SrAg2Ge2 [I4/mmm] by r²SCAN → mean linear thermal expansion at 300 K 18.3 ppm/K, fully quasi harmonic thermal expansion at 300 K 21.0 ppm/K, electrons part of thermal expansion 0.1 ppm/K, mean Gruneisen parameter at 300 K 1.96, thermal pressure at 300 K 3.7 MPa/K, zero point swelling 0.47 % of volume
Mg2GaTaN4 [Pmn21], at 600 K by r²SCAN → lattice thermal conductivity (a) 26 W/(m K), lattice thermal conductivity (b) 17 W/(m K), lattice thermal conductivity (c) 20 W/(m K)
Ge2Ir2Sr [I4/mmm, tetragonal] by r²SCAN → resistivity at 300 K (a) 25 μΩ cm, resistivity at 300 K (c) 12 μΩ cm
Ca6RhAg2 [P-62m] by r²SCAN → phonon-limited resistivity at 300 K 25 μΩ cm
BaHf2O7Sr2 [I4/mmm, tetragonal] by HSE06 → electronic permittivity 3.80, refractive index 1.95, birefringence 0.006, reflectance below the gap 0.104, electronic polarisability 20.7 Å³ per formula unit
C40 tantalum disilicide [P6422, hexagonal] by r²SCAN → mean phonon frequency (Ta) 157 cm-1, mean phonon frequency (Si) 312 cm-1
CsCeCdSe3 [Cmcm], at 300 K by r2SCAN+rVV10 → lattice thermal conductivity within one 100 nm grain (a) 1.4 W/(m K), lattice thermal conductivity within one 100 nm grain (b) 0.42 W/(m K), lattice thermal conductivity within one 100 nm grain (c) 0.94 W/(m K)
AlBLi2O4 [P21/c, monoclinic] by r²SCAN → volume 10 Å³ per atom; vs measured: volume 10.18 Å³/atom (293 K, diffraction)
AuSn [P21/m, monoclinic] by r²SCAN → highest mode slope 4.1 cm-1/GPa, highest mode Gruneisen parameter 2.30, least Gruneisen parameter of modes from 50 cm-1 2.1, bulk modulus 76 GPa
zinc telluride [P63mc, hexagonal] by r2SCAN+rVV10 → mean phonon frequency (Zn) 141 cm-1, mean phonon frequency (Te) 116 cm-1
2H-cuprous aluminate, p-type carriers by r2SCAN+SOC → Seebeck coefficient at 900 K (doping 1e+18 per cm³) 909 μV/K, Seebeck coefficient at 900 K (doping 1e+19 per cm³) 711 μV/K, Seebeck coefficient at 900 K (doping 1e+20 per cm³) 512 μV/K, Seebeck coefficient at 900 K (doping 1e+21 per cm³) 311 μV/K
SnTe4Y4 [C2/m, monoclinic], conduction electrons by HSE06+SOC → Seebeck coefficient at 600 K (doping 1e+18 per cm³) -51 μV/K, Seebeck coefficient at 600 K (doping 1e+19 per cm³) -54 μV/K, Seebeck coefficient at 600 K (doping 1e+20 per cm³) -69 μV/K, Seebeck coefficient at 600 K (doping 1e+21 per cm³) -43 μV/K